stannite HgCu<sub>2</sub>GeS<sub>4</sub> (#121), +1% uniaxial strain along [100]
functional: DFT-PBEsol
E<sub>strain</sub>: 0.242 meV per atom
applied uniaxial stress (σ > 0 for tension): 0.491 GPa

BiAuCa (#186)
functional: DFT (r2SCAN)
density of states N(E) averaged over approximately E<sub>F</sub> ± 0.2 eV: 0.096 states/eV per atom

SnIn<sub>2</sub>Cu<sub>4</sub>Ca (#166), on the lattice of CaPd4In2Sn
functional: DFT-PBEsol
mean nearest-neighbour (NN) spacing: 2.753 angstrom
average distance from the Cu site to its first coordination shell: 2.962 angstrom

InPd (#221), +3% biaxial strain in the (111) plane
functional: PET-OMAD-S (machine-learned potential)
volume per atom: 17.8 A^3/atom

LiNbO3-type zinc metatitanate, +1.2% uniaxial strain along [0001]
functional: hybrid DFT (HSE06)
calculated E<sub>g</sub>^dir: 4.658 eV
E<sub>strain</sub>: 0.922 meV per atom
applied uniaxial stress (σ > 0 for tension): 2.585 GPa
experiment: unstrained ZnTiO3 (R-3): band gap 3.06 eV

C<sub>14</sub>H<sub>14</sub>I<sub>2</sub>N<sub>2</sub>OZn (#2)
functional: DFT (LDA)
remark: doubtful
m<sub>h</sub>* (harmonic average over directions): 2.478 m0

InCu<sub>4</sub>Mg (#216)
functional: DFT (LDA)
density of states N(E) averaged over approximately E<sub>F</sub> ± 0.2 eV: 0.453 states/eV per atom

C<sub>6</sub>H<sub>6</sub>N<sub>4</sub>O<sub>2</sub> (#2)
functional: r2SCAN+D3(BJ)
remark: doubtful: the cell isn't fully relaxed
volume per atom: 9.0 A^3/atom
experiment: volume 9.31 Å³/atom (153 K, diffraction)